DFT results

[PBE0@PBE] 2H-SiC (P63mc), started as wurtzite: theoretical min. direct gap = 5.689 eV; vs observed: SiC (3C, F-43m): smallest direct gap = 6.0 eV (298 K)
[r²SCAN+rVV10] Sc4C2Ge (R3m) (remark: doubtful: it includes the strain energy of another functional's geometry): heat of formation = -0.3 eV atom⁻¹
[AM05] ScNbPt2 (Amm2): N(E) within ~0.2 eV of EF = 0.671 states/eV per atom, mean Fermi velocity ⟨vF⟩ = 3.207 10⁵ m/s
[optB88-vdW] GeS (germanium monosulfide), 2D sheet (remark: doubtful: it relaxed to a cell whose proportions differ from the given one's by over 8%; without LO-TO splitting): highest-frequency Γ mode without LO–TO splitting = 325 cm-1
[PBE] In4P3Sb (P3m1) (remark: without LO-TO splitting): highest-frequency Γ mode without LO–TO splitting = 304 cm-1
[PET-OMat-S (machine-learned potential)] PtAlPb (Imma): volume = 20 Å^3/atom
[MACE-MPA-0 (machine-learned potential)] In2GeSiO7 (Cm) (remark: without LO-TO splitting): highest-frequency Γ mode without LO–TO splitting = 1009 cm-1
[PBEsol] Pd2Ge (P63/mmc): lattice parameter a = 4.269 angstrom, cell length c = 5.564 angstrom, D_calc = 10.80 g/cm3, ⟨dNN⟩ = 2.570 angstrom, smallest first-neighbour distance of germanium = 2.465 angstrom, longest Ge bond length in the first coordination shell = 2.830 angstrom; vs observed: Pd2Ge (Fe2P type, P-62m): density = 10.69 g/cm³ (X-ray density)
[PBE+U] PrBi2O4I (P4/mmm): net magnetization = 0.2 Bohr magnetons per atom
[LAK] PbSrHf2O6 (P-6m2), lattice parameters set to PbSrPt2O6 values: conduction-band effective mass = 1.28 mₑ
[PET-OMat-S+D3(BJ) (machine-learned potential)] Zn2As2O7 (zinc pyroarsenate) (C2/m), biaxial ε∥ = +1.5%, (100) plane: energy difference ΔE with respect to the unstrained lattice = 3.118 meV per atom, mean in-plane stress σ∥ (positive = tensile) = 2.636 GPa
[AM05] TiNb5W2C4 (Pm), -0.8% uniaxial strain along [001]: N(E) within ~0.4 eV of EF = 0.427 states/eV per atom, energy difference ΔE with respect to the unstrained lattice = 0.989 meV per atom, uniaxial stress σ (positive in tension) = -2.818 GPa
[PET-OMat-S (machine-learned potential)] Li2FeSiO4 (lithium iron silicate) (Amm2): volume = 11 Å^3/atom; vs observed: Li2FeSiO4 (Pmn21): volume = 10.44 Å³/atom (diffraction)
[PBE] MnNbAs2 (P-3m1), biaxial ε∥ = -2%, (0001) plane (remark: doubtful: it relaxed to a cell whose proportions differ from the given one's by over 8%): N(E) within ~0.2 eV of EF = 0.724 states/eV per atom, mean Fermi velocity ⟨vF⟩ = 3.177 10⁵ m/s, spin polarisation in the vicinity of the Fermi level = -35.70 %, maximum local spin moment = 3.407 μ_B, energy difference ΔE with respect to the unstrained lattice = 5.538 meV per atom, mean in-plane stress σ∥ (positive = tensile) = -2.176 GPa
[PBEsol] In2Ga2Sb3As (R3m): heat of formation = -0.1 eV atom⁻¹
[PET-OMat-S (machine-learned potential)] t-zirconia, biaxial ε∥ = +1.5%, (110) plane: volume = 12 Å^3/atom; vs observed: unstrained ZrO2 (P42/nmc): volume = 11.16 Å³/atom (diffraction)
[MACE-MPA-0 (machine-learned potential)] Bi2IrFeO6 (P4mm): lowest zone-centre optic mode frequency (negative when imaginary) = -99.18 cm-1
[PBEsol] TiSeTe, 2D sheet: mean in-plane stiffness (2D Young's modulus) = 23.02 N/m
[SCAN] TiSiTe, 2D sheet, lattice parameters set to ZrSiTe values: electron work function = 5.0 eV
[Stillinger-Weber (force field)] Cd3Zn3S5Te (P3m1): volume = 23 Å^3/atom
[PBE+U] Ba2SrMn2O7 (I4/mmm): net magnetization = 0.6 Bohr magnetons per atom
[PBE] rock-salt lead telluride (Fm-3m), +2.4% [001] uniaxial strain, lateral dimensions fixed: theoretical E_gap = 0.9 eV; vs observed: unstrained PbTe (rock-salt, Fm-3m): band gap = 0.3 eV
[MACE-MPA-0 (machine-learned potential)] WCoCu (P3112): heat of formation = 0.2 eV atom⁻¹
[revPBE] Cd5Sn (R32), +2% biaxial strain in the (0001) plane (remark: doubtful): energy difference ΔE with respect to the unstrained lattice = 3.529 meV per atom
[PBE+D3(BJ)] HfSSe (P3m1), +2% [11-20] uniaxial strain: mean lateral strain ε_lat = -0.369 %
[PBE] Sn2SSe (Imma): heat of formation = -0.4 eV atom⁻¹
[GW (G0W0 from PBE)] InTaC2 (P63mc), lattice parameters set to InVC2 values: theoretical min. direct gap = 1.464 eV
[r²SCAN] Tl2SeBr6 (Fm-3m): volume = 32 Å^3/atom
[r²SCAN] alpha-lithium nitride, biaxial ε∥ = -0.5%, (0001) plane: volume = 11 Å^3/atom; vs observed: unstrained Li3N (P6/mmm): volume = 11.36 Å³/atom (diffraction)
[PET-OMat-S (machine-learned potential)] La2ZnSiO6 (P4/mmm): GH = 83.59 GPa, modulus of elasticity (Hill average) = 215.4 GPa, c11 = 282.3 GPa, c12 = 113.9 GPa, c13 = 107.3 GPa, c33 = 303.6 GPa
[GFN1-xTB (tight binding)] SnSi4C5 (I-4): polycrystalline transverse sound velocity = 5.370 km s⁻¹, θD from the mean sound velocity = 783.6 K
[PBEsol] HfCrN2 (P-6), on the lattice of HfMoN2 (remark: doubtful): N(E) within ~0.4 eV of EF = 0.519 states/eV per atom